DFT results

- ScAlGa (space group Cmcm): r²SCAN V/N 18 Å³ per atom
- Na2AgAuSe2 (space group P-6m2), with the lattice vectors of Na2AgAuTe2: r²SCAN (remark: without LO-TO splitting) ω_max(Γ) 151 cm-1
- zinc-blende CdS (space group F-43m), +3% biaxial strain in the (111) plane: r²SCAN V/N 26 Å³ per atom; vs experiment: unstrained CdS (F-43m): volume = 24.81 Å³/atom (diffraction)
- In2Al2SbAs3 (space group P-4m2): r²SCAN E_f -0.4 eV atom⁻¹
- ZnSe (space group R3m): PBEsol lowest zone-centre optic mode frequency (negative when imaginary) 42.57 cm-1
- MoTaCN (space group P31m): PET-OMat-S (machine-learned potential) lowest zone-centre optic mode frequency (negative when imaginary) 128.2 cm-1
- Pt2CuGa (space group I4/mmm): PBEsol (remark: without LO-TO splitting) ω_max(Γ) 216 cm-1
- InTe-II, +1.5% [001]/[110] shear strain: PBEsol (remark: without LO-TO splitting) ω_max(Γ) 90 cm-1
- Ta5Nb (space group P4/mmm): LDA calculated electronic band gap 0.0 eV
- SrB2SiS6 (space group P1), on the lattice of BaB2SiS6: r²SCAN static relative permittivity 13
- LaAgZnAl2 (space group I-4m2): HSE06 DOS within ~0.2 eV of EF 0.341 states/eV per atom, Hill shear modulus 45.13 GPa, modulus of elasticity (Hill average) 112.8 GPa, C11 140.1 GPa, C12 29.90 GPa, C13 54.17 GPa
- delafossite RhPdO2: PBEsol+DMFT calculated electronic band gap 0.0 eV; vs experiment: band gap = 0 eV (metallic, no gap)